{"formula": "In4Se3S", "sg": "P-6m2", "xc": "DFT-LDA", "remark": "doubtful: it includes the strain energy of another functional's geometry", "E − E(P3m1 order, 17% unlike pairs) [meV/atom]": -0.024}
{"formula": "HfSiO4", "sg": "Fmmm", "case": "-2.4% uniaxial strain along [010]", "xc": "r²SCAN", "directional harmonic mean hole mass ⟨1/mh*⟩⁻¹ [m0]": 1.818, "strain energy [meV/atom]": 2.440, "σ (uniaxial, tension positive) [GPa]": -1.277}
{"formula": "6H-SiC", "case": "started as P63mc", "xc": "GGA-PBE", "calculated min. direct gap [eV]": 3.137, "measured": "SiC (3C, F-43m): smallest direct gap = 6.0 eV (298 K)"}
{"formula": "LaYAl2O6", "sg": "P4/mmm", "case": "+3% biaxial strain in the (001) plane", "xc": "PW91", "calculated min. direct gap [eV]": 3.104}
{"formula": "In2GaAlSb4", "sg": "Pmm2", "case": "+2% uniaxial strain along [010]", "xc": "DFT-LDA", "strain energy [meV/atom]": 2.526, "σ (uniaxial, tension positive) [GPa]": 1.304}
{"formula": "LiBiNF", "sg": "R3m", "xc": "r²SCAN+D3(BJ)", "me* [m0]": 0.66}
{"formula": "AlBN2", "sg": "P3m1", "case": "-3% biaxial strain in the (0001) plane", "xc": "PET-OMat-S (machine-learned potential)", "cell volume per atom [Å³ per atom]": 8}
{"formula": "NaCl-type SrS", "xc": "GGA-PBEsol", "cell volume per atom [Å³ per atom]": 27, "measured": "volume = 27.27 Å³/atom (diffraction)"}
{"formula": "Mn4Se3Te", "sg": "Pmm2", "case": "-3.6% uniaxial strain along [100], other dimensions held", "xc": "optB88-vdW+U", "largest local magnetic moment (spin contribution) [μB]": 4.403}
{"formula": "Cs2CdSnBr5Cl", "sg": "Amm2", "xc": "GGA-PBEsol", "me* [m0]": 0.28}
{"formula": "SiO2", "sg": "I-42d", "case": "at 8 GPa", "xc": "rigid-ion Morse (force field)", "remark": "doubtful: it includes the strain energy of another functional's geometry", "ΔH relative to Ibam [meV/atom]": -467.3}
{"formula": "wurtzite AlSb", "xc": "GGA-PBEsol", "remark": "doubtful", "static k value": 13, "measured": "AlSb (F-43m): static permittivity = 12.04"}